First-principles data

Compound & Space group & Case & Functional & Remark & Result & expt. \\
\hline
HgMn₃Se₃Te & P3m1 & - & DFT-r2SCAN & not the ground state & lowest Γ-point phonon frequency excluding acoustic modes (imaginary reported as negative) 21.69 cm^-1 & - \\
Ta₂InC & R3m & - & r2SCAN+rVV10 & - & formation energy per atom -0.50 eV per atom & - \\
In₂Al₅As₄P₃ & R3m & -0.5% equibiaxial strain in (0001) & PET-OMAD-S (machine-learned potential) & - & average volume per atom 23.0 Å^3/atom & - \\
AsTeS & C2/m & - & DFT-PBEsol & doubtful: the gap is so narrow that the bands may be inverted & electron effective mass m* 0.25 mₑ & - \\
Cs₄BeBi₂ & R-3m & - & DFT-PBEsol & doubtful & static ε_r 8.9 & - \\
HfVI₆ & C2/m & -0.75% equibiaxial strain in (0001) & rVV10 & - & average volume per atom 36.5 Å^3/atom & - \\
Sr2Cu2PAs & P-6m2 & - & DFT-r2SCAN & without LO-TO splitting & maximum zone-center phonon frequency (no LO-TO splitting) 234 cm^-1 & - \\
CsLi2Sb & R-3m & - & DFT-PBEsol & - & bulk modulus B_0 17 GPa & - \\
Mg5CdTe3Se3 & Pmm2 & - & DFT-HSE06 & - & D_calc 4.991 g/cm³; avg. NN distance r_NN 2.805 Å; cell parameter a 4.048 Å; lattice constant b 5.753 Å; c lattice constant 12.19 Å; average distance between Te and its 6 nearest neighbours 2.934 Å & - \\
K₄InI₃Br₂ & C2/m & uniaxial strain ∥ [010]: +3% & DD-r2SCANH & - & theoretical minimum vertical band gap 4.735 eV & - \\
BaAsO₃ & Fm-3m & - & DFT-r2SCAN & doubtful & harmonic average of the effective mass of holes over crystal directions 0.631 mₑ & - \\
SrPb5Te6 & C2/m & +4.5% biaxial strain in the (010) plane & DFT-PBEsol & - & lowest Γ-point phonon frequency excluding acoustic modes (imaginary reported as negative) -38.13 cm^-1 & - \\
RbNaLi₂S₂ & P4mm & - & DD-PBE0 & - & theoretical minimum vertical band gap 4.205 eV & - \\
Ag₂Ga₂SeSTe₂ & C2 & - & DFT-HSE06 & - & lowest Γ-point phonon frequency excluding acoustic modes (imaginary reported as negative) 29.51 cm^-1 & - \\
Zn5STe4 & Imm2 & - & DFT-PBEsol & without LO-TO splitting & maximum zone-center phonon frequency (no LO-TO splitting) 297 cm^-1 & - \\
LiCu₂Ge & Fm-3m & constrained to the LiAg₂Ge lattice & MS2 & - & theoretical electronic band gap 0.00 eV & - \\
PNO₂Br₆ & C2/m & - & rVV10 & - & D_calc 3.717 g/cm³; avg. NN distance r_NN 2.047 Å; cell parameter a 11.16 Å; lattice constant b 7.179 Å; c lattice constant 6.274 Å; β angle of the conventional unit cell 98.45 ° & - \\
Cs₄TeHI & I4mm & - & DFT-HSE06 & - & average volume per atom 48.5 Å^3/atom & - \\
LaAuAlSi2 & I4mm & - & rVV10 & - & density of electronic states g(E) within roughly 0.2 eV on either side of the Fermi level 0.281 states/eV per atom & - \\
CuAgIn2Se2Te2 & P1 & +1.5% shear strain between [010] and [100] & DFT-r2SCAN & - & lowest Γ-point phonon frequency excluding acoustic modes (imaginary reported as negative) 39.96 cm^-1 & - \\
Rb2CdZnF6 & Fm-3m & - & AM05 & - & average volume per atom 15.8 Å^3/atom & - \\
SrCaS₂ & R-3m & - & DFT-PBEsol & - & static ε_r 11.6 & - \\
chalcopyrite CuGaSe₂ & I-42d & -0.5% equibiaxial strain in (100) & PET-OMat-S (machine-learned potential) & - & average volume per atom 22.5 Å^3/atom & unstrained CuGaSe2 (I-42d): volume = 21.76 Å³/atom (293 K, diffraction) \\
MgZnO₂ & I4₁/amd & - & DFT-PBEsol & - & theoretical electronic band gap 1.92 eV & Mg0.5Zn0.5O (alloy): band gap = 4.5 eV (film, metastable solid solution) \\